cubic ReO3 (Pm-3m): calculated and measured properties

Lattice constant a: calculated: DFT (r2SCAN) 3.747 Å; DFT (PBEsol) 3.747 Å; DFT (PBE) 3.775 Å | lab: 3.748 Å (D0_9); 3.752 Å (ReO3 type)
C12: calculated: r2SCAN+SOC 60.11 GPa; optB88-vdW 53.44 GPa; DFT (PBEsol) 58.67 GPa; DFT (r2SCAN) 58.7 GPa; DFT (PBE) 53.55 GPa; PET-OMAD-S (machine-learned potential) 48.9 GPa; PET-MAD-S 1.6 (machine-learned potential) 72.98 GPa | lab: 7 GPa (ReO3 type, single crystal, 303 K, free vibration resonance)
Volume: calculated: DFT (LDA) 12.68 Å³/atom; optB88-vdW 13.29 Å³/atom; r2SCAN+SOC 13.15 Å³/atom; DFT (PBEsol) 13.15 Å³/atom; revPBE 13.57 Å³/atom; hybrid DFT (HSE06) 12.95 Å³/atom; PET-OMat-S (machine-learned potential) 13.62 Å³/atom; SG4 13.37 Å³/atom; WC 13.3 Å³/atom; vdW-DF 13.79 Å³/atom; DFT (PBE) 13.45 Å³/atom; SOGGA 13.32 Å³/atom; DFT (r2SCAN) 13.15 Å³/atom; MS1 13.38 Å³/atom | lab: 13.02 Å³/atom (diffraction)
Formation energy: calculated: DFT (PBE) -1.668 eV/atom; DFT (r2SCAN) -1.765 eV/atom | lab: -589.1 kJ/mol, or -1.526 eV/atom (formation enthalpy, 298 K); -605 kJ/mol, or -1.57 eV/atom (formation enthalpy)
C44: calculated: optB88-vdW 69.42 GPa; PET-OMAD-S (machine-learned potential) 72.36 GPa; DFT (PBEsol) 68.14 GPa; r2SCAN+SOC 74.86 GPa; DFT (r2SCAN) 74.8 GPa; DFT (PBE) 69.82 GPa; PET-MAD-S 1.6 (machine-learned potential) 76.02 GPa | lab: 68 GPa (ReO3 type, single crystal, 303 K, free vibration resonance)